Formula	Space group	System	Functional	Result	measured
Pb2SnTiO6	Pmm2	+6.75% shear strain between [100] and [010]	PBE	strain energy 16.43 meV per atom; shear stress 5.245 GPa	-
Hf3Zr3C2N2	Pm	-	PET-OMAD-S (machine-learned potential)	volume per atom 14.4 Å³/atom	-
SSeW	P3m1, #156	-	LDA	volume per atom 18.1 Å³/atom	-
InPtTl	F-43m, #216	-	PET-OMAD-S (machine-learned potential)	Hill shear modulus 19.07 GPa; Young's modulus (Voigt–Reuss–Hill average) 53.36 GPa; second-order elastic constant C11 114.3 GPa; second-order elastic constant C12 74.74 GPa; second-order elastic constant C44 18.62 GPa; polycrystalline Poisson's ratio ν (Hill average) 0.399	-
MnSb₂W	P-3m1, #164	at 4.5 GPa	PBE	volume per atom 19.5 Å³/atom	-
Ru₃Sb₄	C2/m, #12	+2.25% uniaxial strain along [010]	PET-OMAD-S (machine-learned potential)	volume per atom 19.5 Å³/atom	-
AsGa₅Sb₄	I-4m2, #119	-	PET-MAD-S 1.6 (machine-learned potential)	E_f -0.26 eV/atom	-
CrSb2	Pnn2	-1.2% uniaxial strain along [010]	PBEsol	magnetic moment 0.00 μ_B/atom	unstrained CrSb2 (I4/mcm): saturation moment per atom = 0.4 μB (saturation moment)
AlInP₂	P-4m2, #115	+0.5% uniaxial strain along [110]	PBE	minimum optical phonon frequency ω_min at the Γ point (imaginary modes negative) 101.6 cm-1	-
Mg₃O₄Zn	P2/m, #10	-	PBE	E_f -2.33 eV/atom	-
FeN₂Pb₂	I4/mmm, #139	-	rev-vdW-DF2	magnetic moment 0.67 μ_B/atom	-
zinc-blende gallium phosphide	F-43m, #216	-	PBE	volume per atom 21.3 Å³/atom	volume = 20.24 Å³/atom (diffraction)